Formula; Symmetry; Theory; Remark; Result; experimental value
Ba₂GdNbO₆ (barium gadolinium niobate); I4/m, no. 87; B3LYP; -; spin moment of Gd 6.85 μB; -
ω-tungsten diboride; -; BEEF-vdW; -; "lattice constant a 3.016 Å; lattice constant c 14.070 Å"; a = 2.985, c = 13.878 Å (W2B5 type, arc-melted, X-ray powder diffraction)
Mg2Cu; Fddd; rev-vdW-DF2; -; energy of formation -0.1 eV per atom; formation enthalpy = -29.5 kJ/mol, or -0.102 eV/atom (orthorhombic, 298 K)
orthorhombic palladium disulfide; Pbca, no. 61; LAK; -; "lattice constant a 5.569 Å; lattice constant b 5.651 Å; lattice constant c 8.136 Å"; a = 5.46, b = 5.541, c = 7.531 Å (powder, on the paper's own axes)
Bi2 Pb1 S4; Pnma, no. 62; BLYP, Reuss's bound, as under hydrostatic pressure; it relaxed far from the starting structure; bulk modulus 18 GPa; bulk modulus = 43.9 GPa (galenobismutite, single crystal, single-crystal X-ray diffraction)
CaV₂O₆ (calcium metavanadate); C2/m, no. 12; r²SCAN0; -; static permittivity 10; static permittivity = 10.2 (monoclinic, ceramic, microwave frequency, 95.5% dense)
stannite copper cobalt tin sulfide; -; HSE06+D3; D3 may have made this false; calculated least direct gap 1.83 eV; -
zincblende cadmium selenide; F4̄3m, no. 216; DFT-r2SCAN; -; "isotropic shear modulus 15.4 GPa; isotropic Young's modulus 41.9 GPa; elastic constant C11 63.4 GPa; elastic constant C12 46.2 GPa; elastic constant C13 46.2 GPa; elastic constant C33 63.4 GPa"; "CdSe (F-43m): Young's modulus = 53 GPa (film, on GaSb (211)B substrate, nanoindentation); CdSe (P63mc): shear modulus = 15.3 GPa"